Calculated properties

PET-OMat-S (machine-learned potential) predicts that tetragonal PdZr [P4/nmm] has a c44 of 43.34 GPa and a Poisson's ratio ν_H in the Hill approximation of 0.337.

DFT-r2SCAN predicts that orthorhombic NiRuW2 [Pmm2] (-1% [001] uniaxial strain) has a V/N of 13.9 Å³ per atom.

DFT-HSE06 gives cubic ordered Cd2Si0.5Ge0.5O4 [F-43m] a theoretical lowest direct band-gap energy E_dir of 2.586 eV.

DFT-PBEsol gives orthorhombic Ca3Ni2O5 [Immm] (remark: doubtful) a bulk elastic modulus of 136 GPa.

r2SCAN+D3(BJ)-ATM gives GaAl3BAs5 [R3m] (-1.5% biaxial strain in the (0001) plane) a V/N of 20.4 Å³ per atom.

DFT-HSE06 gives rhombohedral La2O6PbSn [R3] an E_f of -2.41 eV atom⁻¹.

DFT (LDA) predicts that hexagonal GaS has a frequency of the lowest Γ-point optical mode (negative values denote imaginary frequencies) of 25.38 cm-1.

In experiments on unstrained B2Ti (P6/mmm), the volume is 8.59 Å³/atom (diffraction). r2SCAN+rVV10 gives hexagonal B2Ti (-2.25% [11-20] uniaxial strain) a V/N of 8.4 Å³ per atom.

r2SCAN+SOC predicts that rhombohedral Lu6S12Te [R-3] has a mean density of states in a window of roughly ±0.4 eV centred on E_F of 0.337 states/eV per atom.

HSE06+D3(BJ) predicts that Ag2TeI6 [R-3] (remark: doubtful) has a harmonic mean of the directional hole effective masses of 0.886 m₀.

DD-r2SCANH gives rhombohedral HfO3Sn [R3m] (biaxially strained by -4.5% in the (0001) plane, cell otherwise fixed) a theoretical band gap of 4.13 eV.

DFT-HSE06 predicts that tetragonal AsPdRu [P4/nmm] has a V/N of 15.5 Å³ per atom.

DFT-r2SCAN predicts that tetragonal FeIn2PdTi2Zn2 [P-4m2] (remark: doubtful) has a magnetic moment per atom of 0.13 μB per atom.

SG4 predicts that orthorhombic ordered Rb0.5K0.5Sr0.25Ca0.75Sb [Fmm2] (remark: doubtful: it includes the strain energy of another functional's geometry) has a ΔE_mix vs. P4mm RbKCa2Sb2 and P4mm RbKSr2Sb2 of 3.877 meV per atom.

DFT-HSE06 predicts that trigonal CoCu2In2 [P3m1] (16 GPa) has a magnetic moment per atom of 0.32 μB per atom.

MACE-MPA-0 (machine-learned potential) predicts that D022 Pt3V [I4/mmm] has a frequency of the lowest Γ-point optical mode (negative values denote imaginary frequencies) of 96.77 cm-1.

PBEsol+D3(BJ) predicts that AlAsO4 [P21] has an electron band mass of 0.56 m₀.

DFT-PBEsol predicts that NaRhS2 [P-3m1] (-1% uniaxial strain along [11-20]) (remark: doubtful) has a mean high-frequency relative permittivity of 11.48 and a polarization-averaged long-wavelength refractive index of 3.388.

DFT-r2SCAN gives hexagonal GaHf2N [P6_3/mmc] (+0.5% [1-100] uniaxial strain) (remark: without LO-TO splitting) a highest phonon wavenumber at q = 0 (without LO–TO splitting) of 534 cm-1.

PET-MAD-S 1.6+D3(BJ) (machine-learned potential) gives rhombohedral ordered LiMg0.5Zn0.5N [R3m] (sheared by +3% between the [11-20] and [1-100] axes) an E_strain of 2.834 meV per atom and a shear stress of 3.091 GPa.

r2SCAN+D3(BJ)-ATM predicts that ScCd2BiO6 [R3] (on the lattice of ScZn2BiO6) has a frequency of the lowest Γ-point optical mode (negative values denote imaginary frequencies) of 100.7 cm-1, a mean high-frequency relative permittivity of 4.686, a polarization-averaged long-wavelength refractive index of 2.165 and a birefringence (n_e − n_o) of -0.029.

DFT-PBEsol predicts that tetragonal GaMg4Zn3 [P4/mmm] has a theoretical band gap of 0.00 eV.

DFT-PBEsol gives tetragonal CoGa2Nb [P4/mmm] (-3% [100] uniaxial strain) a magnetic moment per atom of 0.06 μB per atom.

PET-OMat-S (machine-learned potential) predicts that CaO2 [Cmcm] has a V/N of 14.5 Å³ per atom.